Simulation summary

monoclinic Ni3Si4 in C2/m, (0 0 1) slab, 4.5 Å thick layer by GGA-PBEsol -> DOS within ~0.2 eV of E_F 0.622 states/eV per atom
tetragonal Ir8Pd in I4/mmm, (1 1 0) slab, 11.5 Å thick layer by DFT-LDA -> DOS within ~0.2 eV of E_F 1.196 states/eV per atom
hexagonal Ti6CuGa2 in P-62m by GGA-PBEsol -> softest optical mode frequency at q = 0 (negative if unstable) 123.7 cm-1
Cs2AuMnBr6 in I4/mmm, (100) surface, 3.9 Å film by HSE06 hybrid DFT -> surface energy γ 0.09 J/m^2
Co7Ge4 in P-6m2, Pt substituting for Co (site 1 of 4), 1 in 21 by GGA-PBEsol -> cell length a 3.949 Å, length of lattice vector c 9.785 Å, doped-site bond distance d_avg, averaged over the 11 nearest neighbours 2.571 Å, volumetric strain based on volume per atom 1.884 %
WPt3 in Pmmn by GGA-PBEsol -> V/N 15.0 Å³/atom
monoclinic PdTeO3 in P21/m, 2D slab, 2-layer slab by GGA-PBEsol -> conduction band minimum below the vacuum level 3.59 eV
MoPt2 in Immm, (001) surface, 12.4 Å film by DFT-LDA -> surface energy γ 3.11 J/m^2
MnPt7Si2 in I4/mmm, (100) surface, 3.9 Å film by HSE12s (remark: not the ground state) -> theoretical energy band gap 0.00 eV
tetragonal MnCo4Ni4 in I4/mmm, (1 0 0) slab, 3.7 Å thick layer by GGA-PBEsol -> DOS within ~0.2 eV of E_F 1.262 states/eV per atom, DOS spin polarization near E_F -55.48 %, largest local spin magnetic moment μ_spin 3.003 Bohr magnetons
monoclinic Au3Sn2Ge2 in C2/m, (0 0 1) slab, 12.5 Å thick layer by GGA-PBEsol -> DOS within ~0.2 eV of E_F 0.456 states/eV per atom
rhombohedral NiCuAl3 in R3m, (11-20) slab, 8.3 Å thick layer by r2SCAN meta-GGA -> mean nearest-neighbour distance 2.439 Å, film thickness (nucleus to nucleus) 6.980 Å, shortest interatomic contact 2.322 Å
trigonal ordered AlP0.5As0.25Sb0.25 in P3m1, (11-20) slab, 6.0 Å thick layer by GGA-PBEsol -> conduction band minimum below the vacuum level 4.57 eV
skippenite (Bi2Se2Te) in R-3m, C substituting for Se, 1 in 14 by DSH (remark: doubtful: a hybrid seldom loses a moment, so this one has probably kept a false state from its start) -> theoretical largest spacing between adjacent energy levels near the Fermi level 0.557 eV, total spin magnetic moment of the cell 0.000 Bohr magnetons, largest local spin magnetic moment μ_spin 0.399 Bohr magnetons [experimental value: undoped Bi2Se2Te (alloy, R-3m): band gap 0.25 eV (ARPES at 10-80 K)]
orthorhombic Bi2O2S in Pnnm by HSE06 hybrid DFT -> theoretical lowest direct band-gap energy E_dir 2.102 eV
rhombohedral IrCo in R-3m, (0001) slab, 8.3 Å thick layer by DFT-LDA (remark: doubtful: it includes the strain energy of another functional's geometry) -> surface energy γ 2.88 J/m^2